DFT results

1. rock-salt titanium(III) nitride: DFT (PBE) density of states within about 0.2 eV of the Fermi energy 0.406 states/eV per atom, ⟨v$_{F}$⟩ 7.269 10⁵ m/s
2. ordered Hf$_{0.5}$Zr$_{0.5}$TiN (Amm2, #38): DFT (PBEsol) density of states within about 0.2 eV of the Fermi energy 0.490 states/eV per atom, G$_{Hill}$ 112.9 GPa, E$_{VRH}$ 286.3 GPa, Drude plasma energy ħω_p averaged over directions 3.697 eV, ρ × λ (directional average) 14.45 10⁻¹⁶ Ω m², Poisson's ratio (Voigt–Reuss–Hill average) 0.268
3. Cr3Si-type Nb$_{3}$Sb, under uniaxial strain of -3.6% in the [001] direction, other dimensions fixed: DFT (PBE) (remark: doubtful) density of states within about 0.2 eV of the Fermi energy 0.464 states/eV per atom
4. cubic scandium(III) nitride: DFT-LDA density of states within about 0.2 eV of the Fermi energy 0.033 states/eV per atom
5. shandite Ni$_{3}$Sn$_{2}$S$_{2}$, -2.4% [0001] uniaxial strain: DFT (PBEsol) density of states within about 0.2 eV of the Fermi energy 0.472 states/eV per atom, strain energy per atom 4.479 meV atom⁻¹, tension-positive uniaxial stress -3.929 GPa
6. cobalt monoaluminide (Pm$\bar{3}$m, #221), lattice fixed to that of RuAl: DFT (PBEsol) density of states within about 0.2 eV of the Fermi energy 0.579 states/eV per atom, ⟨v$_{F}$⟩ 2.701 10⁵ m/s, largest local spin magnetic moment μ$_{spin}$ 0.000 μB, Drude plasma energy ħω_p averaged over directions 3.693 eV, ρ × λ (directional average) 17.82 10⁻¹⁶ Ω m²
7. TaCoNiAl (P4mm), on the lattice of TaRuNiAl: DFT-LDA density of states within about 0.2 eV of the Fermi energy 1.100 states/eV per atom, ⟨v$_{F}$⟩ 2.861 10⁵ m/s, largest local spin magnetic moment μ$_{spin}$ 0.000 μB
8. B1 lanthanum monophosphide: LDA (VWN) density of states within about 0.2 eV of the Fermi energy 0.098 states/eV per atom
9. B2 TiRu (Pm-3m): r2SCAN meta-GGA density of states within about 0.2 eV of the Fermi energy 0.240 states/eV per atom, ⟨v$_{F}$⟩ 6.701 10⁵ m/s, Drude plasma energy ħω_p averaged over directions 4.706 eV, ρ × λ (directional average) 16.60 10⁻¹⁶ Ω m²
10. PbGaGeH (P3m1): PW91 density of states within about 0.2 eV of the Fermi energy 0.216 states/eV per atom, ⟨v$_{F}$⟩ 5.787 10⁵ m/s
11. antiperovskite MgCNi$_{3}$, P = 3 GPa: r2SCAN meta-GGA density of states within about 0.2 eV of the Fermi energy 0.832 states/eV per atom, Drude plasma energy ħω_p averaged over directions 3.493 eV, ρ × λ (directional average) 10.98 10⁻¹⁶ Ω m² [measured: MgCNi3 (Pm-3m) at ambient pressure: plasma energy 2.11 eV (polycrystal, 300 K, Drude-Lorentz fit to infrared conductivity)]
12. fcc iridium (Fm$\bar{3}$m, #225), biaxially strained by +3% in the (001) plane, cell otherwise fixed: DFT (PBEsol) density of states within about 0.2 eV of the Fermi energy 0.999 states/eV per atom, ⟨v$_{F}$⟩ 7.319 10⁵ m/s, Drude plasma energy ħω_p averaged over directions 10.15 eV, Drude plasma frequency for light polarized in the basal plane 10.21 eV, ħω_p,c 10.03 eV, ρ × λ (directional average) 3.802 10⁻¹⁶ Ω m² [measured: Ir (Fm-3m): product of resistivity and mean free path 3.8 10⁻¹⁶ Ω m² (film, 295 K, by Fuchs' model, Fuchs-Sondheimer fit of resistivity against thickness)]
13. NaPb (P4/mmm, #123): DFT-LDA density of states within about 0.2 eV of the Fermi energy 0.427 states/eV per atom, ⟨v$_{F}$⟩ 10.98 10⁵ m/s
14. TiNi2Pt (Fm-3m): DFT (PBEsol) density of states within about 0.2 eV of the Fermi energy 0.719 states/eV per atom, ⟨v$_{F}$⟩ 2.690 10⁵ m/s
15. LaAl (Cmcm, #63): DFT (PBEsol) density of states within about 0.2 eV of the Fermi energy 1.125 states/eV per atom, ⟨v$_{F}$⟩ 2.228 10⁵ m/s, Drude plasma energy ħω_p averaged over directions 2.603 eV, ρ × λ (directional average) 23.54 10⁻¹⁶ Ω m²
16. ordered AlP$_{0.5}$As$_{0.5}$ (R$\bar{3}$m, #166): DFT (PBE) density of states within about 0.2 eV of the Fermi energy 0.312 states/eV per atom, ⟨v$_{F}$⟩ 7.143 10⁵ m/s
17. Rb (Im-3m), at 6 GPa: DFT (PBEsol) density of states within about 0.2 eV of the Fermi energy 0.928 states/eV per atom, ⟨v$_{F}$⟩ 5.504 10⁵ m/s, elastic constant C$_{11}$ 20.02 GPa, elastic constant C$_{12}$ 18.43 GPa, elastic constant C$_{44}$ 6.40 GPa [measured: Rb (Im-3m) at ambient pressure: C11 3.42 GPa (6 K), C12 2.45 GPa (single crystal, 298 K); Rb (cubic, Im-3m) at ambient pressure: C44 1.71 GPa (single crystal, 170 K)]
18. RuCoSi (F$\bar{4}$3m, #216): r2SCAN meta-GGA density of states within about 0.2 eV of the Fermi energy 0.666 states/eV per atom, ⟨v$_{F}$⟩ 4.723 10⁵ m/s, spin polarization near the Fermi level -6.12 %, largest local spin magnetic moment μ$_{spin}$ 1.301 μB
19. AlB2-type VB2 (P6/mmm), at 15 GPa: r2SCAN meta-GGA density of states within about 0.2 eV of the Fermi energy 0.355 states/eV per atom, ⟨v$_{F}$⟩ 5.404 10⁵ m/s, Drude plasma energy ħω_p averaged over directions 6.430 eV, Drude plasma frequency for light polarized in the basal plane 6.072 eV, ħω_p,c 7.091 eV, ρ × λ (directional average) 7.028 10⁻¹⁶ Ω m²
20. HfNbTiN$_{3}$ (I4mm, #107), lattice fixed to that of HfZrTiN$_{3}$: r2SCAN meta-GGA density of states within about 0.2 eV of the Fermi energy 0.339 states/eV per atom, Drude plasma energy ħω_p averaged over directions 6.862 eV, Drude plasma frequency for light polarized in the basal plane 8.299 eV, ħω_p,c 1.871 eV, ρ × λ (directional average) 8.343 10⁻¹⁶ Ω m², resistivity–mean free path product in the basal plane 5.757 10⁻¹⁶ Ω m²
21. hcp yttrium: LDA (VWN) density of states within about 0.2 eV of the Fermi energy 1.957 states/eV per atom
22. ZrS (P4/nmm): DFT-LDA density of states within about 0.2 eV of the Fermi energy 0.667 states/eV per atom
23. SrZn2Sb2 (P-3m1), on the lattice of CaZn2Sb2: DFT (PBEsol) (remark: doubtful) density of states within about 0.2 eV of the Fermi energy 0.053 states/eV per atom
24. titanium diantimonide (I4/mcm, #140), (001) in-plane biaxial strain of +1%: vdW-DF2 (remark: doubtful) density of states within about 0.2 eV of the Fermi energy 0.383 states/eV per atom